First-principles data

Task: estimate the rVV10 result for a bismuth-on-germanium substitution (BiGe) (site 1 of 2) in trigonal Ge2SbAuTe5 [P3m1] (1 in 8).
Answer: unit-cell edge length a 4.313 Å, unit cell dimension c 16.68 Å, average distance from the impurity site to the 6 nearest atoms 3.159 Å and relative change in mean atomic volume 2.366 %

Q: What does PBEsol give for a neutral oxygen interstitial (O_i) in cubic YHg [Pm-3m] (32-atom cell, Y-rich)?
A: The E_f is -3.89 eV.

Q: What does optB88-vdW give for a phosphorus-on-tellurium substitution (PTe) (site 2 of 2) in trigonal Cd6SSe3Te2 [P3m1] (1 in 6) (remark: doubtful)?
A: The total spin magnetic moment of the cell is 0.162 μB and the maximum atom-resolved spin moment is 0.052 μB.

Task: estimate the PBEsol result for a selenium-on-antimony substitution (SeSb) (site 2 of 4) in orthorhombic InGa6Sb7 [Imm2] (7.14% Se).
Answer: theoretical gap between the highest occupied and lowest unoccupied levels 0.000 eV

Q: What does r²SCAN give for a neutral missing beryllium atom (VBe) (12-fold site) in monoclinic Be12Ti [C2/m] (26-atom cell)?
A: The D(E) averaged from about 0.4 eV below to about 0.4 eV above E_F is 0.211 states/eV per atom.

Q: What does PBE give for monoclinic PbGe3TeSe3 [Cm]?
A: The average electron effective mass is 0.22 m_0.

Task: estimate the LDA result for a sheet of monoclinic ordered InSe0.5S0.5 [C2/m] (1 layer).
Answer: ionization energy 5.81 eV

Q: What does PBEsol give for a sheet of InSbSe3?
A: The work function Φ is 5.41 eV.

Task: estimate the r²SCAN result for a neutral missing tin atom (VSn) (site 3 of 3) in monoclinic ordered Sn0.3Si0.7 [Cm] (30-atom cell).
Answer: avg. 1NN radial relaxation around the defect (+ outward, − inward) -0.610 Å and maximum atomic displacement in the host lattice 0.741 Å

Task: estimate the PBEsol result for the (0001) surface of hcp Ag [P63/mmc] (12.0 Å film).
Answer: work function Φ 4.55 eV
When Ag (Fm-3m) is measured, the work function is 4.26 eV (pure bulk).

Task: estimate the TPSS result for a neutral missing bismuth atom (VBi) in cubic Na3Bi (32-atom cell, Bi-rich) (remark: doubtful: it includes the strain energy of another functional's geometry).
Answer: E_f 2.44 eV

Task: estimate the HSE06 result for the (11-20) facet of trigonal In3PAs2 [P3m1] (8.5 Å film).
Answer: EA 3.74 eV

Q: What does PBE give for the (010) facet of monoclinic ordered CdS0.6Se0.4 [Cm] (8.5 Å film)?
A: The average nearest-neighbor distance is 2.534 Å, the geometric slab thickness excluding atomic radii is 6.995 Å and the shortest interatomic distance d_min is 2.487 Å.

Task: estimate the SCAN result for the (010) surface of BeCd2SSe2 [Imm2] (6.1 Å film).
Answer: theoretical min. direct gap 1.678 eV

Q: What does r²SCAN give for a magnesium-on-bismuth substitution (MgBi) in anti-Th3P4-type La4Bi3 (8.33% Mg)?
A: The D(E) averaged from about 0.4 eV below to about 0.4 eV above E_F is 0.987 states/eV per atom.

Q: What does PBE+D3(BJ) give for a sheet of berndtite (SnS2) [P-3m1] (4 layers)?
A: The EA is 5.22 eV.
Experiment gives SnS2 (P-3m1) an electron affinity of 4.16 eV (single crystal, 300 K, slight surface contamination, possible band bending, XPS and IPES).

Q: What does PET-MAD-S 1.6 (machine-learned potential) give for the (11-20) facet of rhombohedral ordered Sn0.5Ge0.5Se0.5Te0.5 [R3m] (6.3 Å film)?
A: The surface energy is 0.42 J/m².

Task: estimate the PET-MAD-S 1.6 (machine-learned potential) result for rhombohedral ordered Sn0.5Ge0.5S0.5Te0.5 [R3m] (remark: doubtful: it relaxed to a cell whose proportions differ from the given one's by over 8%).
Answer: lowest zone-centre optic mode frequency (negative when imaginary) 50.13 cm-1

Task: estimate the PBEsol result for a cadmium-on-indium substitution (CdIn) in zinc-blende InSb (1 in 16).
Answer: unit-cell edge length a 6.515 Å, average distance from the impurity site to the 4 nearest atoms 2.784 Å and relative change in mean atomic volume -0.488 %

Task: estimate the PBE+D3(BJ) result for a sheet of rhombohedral InSe [R3m] (1 layer).
Answer: EA 4.33 eV
As measured, InSe (layered, R3m) has an electron affinity of 4.45 eV (few layers).

Task: estimate the revPBE result for cubic NiCuSi [F-43m].
Answer: C44 7.00 GPa, Poisson's ratio (Hill) 0.460, longitudinal acoustic velocity (polycrystalline average) 4.864 km s⁻¹, transverse wave speed c_T in a polycrystalline solid 1.319 km s⁻¹ and elastic Debye temperature θ_D 186.8 K

Q: What does MACE-MPA-0 (machine-learned potential) give for GaAlSbBi [R3m]?
A: The modulus of rigidity (Hill average) is 21.90 GPa, the Hill Young's modulus E_H is 57.29 GPa, the C11 is 83.43 GPa, the C12 is 34.10 GPa, the C13 is 31.24 GPa and the C33 is 87.72 GPa.

Q: What does PBE+SOC give for a germanium-on-silicon substitution (GeSi) (8-fold site) in tetragonal BaIn4Si3 [P4/mmm] (16.7% Ge)?
A: The D(E) averaged from about 0.4 eV below to about 0.4 eV above E_F is 0.486 states/eV per atom.

Task: estimate the PBE+D4 result for trigonal ordered BiSb2Te2.5Se0.5 [P3m1].
Answer: cell volume per atom 31.1 Å3/atom

Task: estimate the LDA result for a neutral missing gallium atom (VGa) (site 3 of 3) in monoclinic ordered In0.5Ga0.375Al0.125N [Cm] (32-atom cell, from the pure elements) (remark: doubtful: it includes the strain energy of another functional's geometry).
Answer: E_f 7.73 eV

Q: What does PBEsol give for a bismuth-on-zirconium substitution (BiZr) in tetragonal Zn4ZrSb2As2 [P4/mmm] (1 in 4)?
A: The ΔE_sub is 2.56 eV.

Task: estimate the LDA result for a sheet of rhombohedral BiSbSeTe2 [R3m] (2 layers) (remark: doubtful).
Answer: EA 4.74 eV

Task: estimate the PBEsol result for the (001) surface of ZrTi4N5 [I4/m] (6.5 Å film).
Answer: work function Φ 2.81 eV

Q: What does PET-MAD-S 1.6 (machine-learned potential) give for trigonal ordered Si2Ge0.5Sn0.5C [P3m1]?
A: The bulk modulus B_0 is 106 GPa.

Task: estimate the Tersoff (force field) result for 3C-SiC [F-43m].
Answer: cell volume per atom 10.1 Å3/atom
Experiment gives it a volume of 10.35 Å³/atom (diffraction).

Q: What does LDA give for the (100) facet of orthorhombic Ga3PBi2 [Imm2] (8.5 Å film)?
A: The EA is 4.06 eV.

Q: What does SevenNet-l3i5 (machine-learned potential) give for a sheet of B6C3Se2S?
A: The highest Γ-point phonon frequency of the simulation cell is 930.0 cm-1.